First-principles data

The (100) surface of LiSr2RuO6 in I4/m (8.2 Å film) was studied in PBEsol (remark: doubtful: the cells may differ in a second way, such as a distortion that only some of them made, so their differences needn't come from the stated change), where its surface energy equals 1.03 J/m2.

Within HSE06, the (10-10) surface of ScZrIn in P63/mmc (13.0 Å film) (remark: doubtful: the cells may differ in a second way, such as a distortion that only some of them made, so their differences needn't come from the stated change) is found to have a density of states within about 0.2 eV of the Fermi level of 1.013 states/eV per atom.

Within HSEsol, the (001) surface of Hf$_3$N$_4$ in C2/m, monoclinic (d$_{slab}$ = 10.8 Å) is found to have an ionization potential of 5.93 eV.

Within PBEsol, vanadium at the titanium position (site 1 of 3) in HfTi$_3$C$_2$N$_2$ in P4mm, tetragonal (1 out of 12) is found to have a substitution energy of 1.72 eV.

Within PBEsol, zirconium at the hafnium position in HfPdCuGa in F$\bar{4}$3m, cubic (1 out of 8) is found to have a substitution energy of -0.14 eV.

Within PBEsol, ZnSnF$_6$ in R$\bar{3}$, rhombohedral is found to have a lattice constant a of 5.231 Å, a lattice constant c of 13.88 Å, a density of 4.512 g/cm³, a mean distance to the nearest neighbour of 1.988 Å and a shortest distance between two atoms of 1.983 Å. In experiments on it, a = 5.216, c = 13.801 Å (diffraction).

Within v2-sregTM, Au$_3$In$_2$Sb in C2/m, monoclinic (remark: doubtful) is found to have a density of states within about 0.4 eV of the Fermi level of 0.384 states/eV per atom.

Tin at the aluminum position in SrGaAlS$_4$ in P4/nbm, tetragonal (1 out of 4) was studied in LDA (remark: doubtful: it includes the strain energy of another functional's geometry), where its substitution energy equals 3.46 eV.

The (001) surface of CsHg$_2$GaTe$_4$ in I222, orthorhombic (d$_{slab}$ = 4.7 Å) was studied in PBEsol, where its electron affinity equals 3.22 eV.

Within vdW-DF2, the (110) surface of ScPdIn$_2$ in C2/m, monoclinic (d$_{slab}$ = 11.2 Å) (remark: doubtful: it includes the strain energy of another functional's geometry) is found to have a surface energy of 0.65 J/m2.

Within HSE06, MgBeSe$_2$ in Cm, monoclinic is found to have a formation energy of -1.12 eV/atom.

Within mBEEF, Ga3AlBAs5 in Cm (remark: doubtful: it includes the strain energy of another functional's geometry) is found to have a formation energy of -0.32 eV/atom.

Phosphorus at the silicon position (next to 1 Si and 3 Te) in Si$_2$Te$_2$I in P$\bar{1}$, triclinic (1 out of 12) was studied in LDA (remark: doubtful: the moment doesn't fit the electron count, so bands are partly filled on this k-mesh), where its net spin moment of the cell equals 0.808 μB and its largest spin moment on one atom equals 0.154 μB.

Within SG4, the (110) surface of Zr$_2$InAl in Pmmm, orthorhombic (d$_{slab}$ = 10.0 Å) is found to have a density of states within about 0.2 eV of the Fermi level of 0.950 states/eV per atom.

MnPt$_4$Pd$_3$ in I4/mmm, tetragonal was studied in vdW-DF-C09, where its density of states within about 0.4 eV of the Fermi level equals 1.216 states/eV per atom, its spin polarisation near the Fermi level equals 16.09 % and its largest spin moment on one atom equals 3.823 μB.

Within r2SCAN, a (110) film of MnFe$_2$Ge (thickness ~8 Å, Co replacing the outermost Fe atoms) is found to have a density of states within about 0.2 eV of the Fermi level of 0.585 states/eV per atom, a spin polarisation near the Fermi level of -33.15 % and a largest spin moment on one atom of 3.669 μB.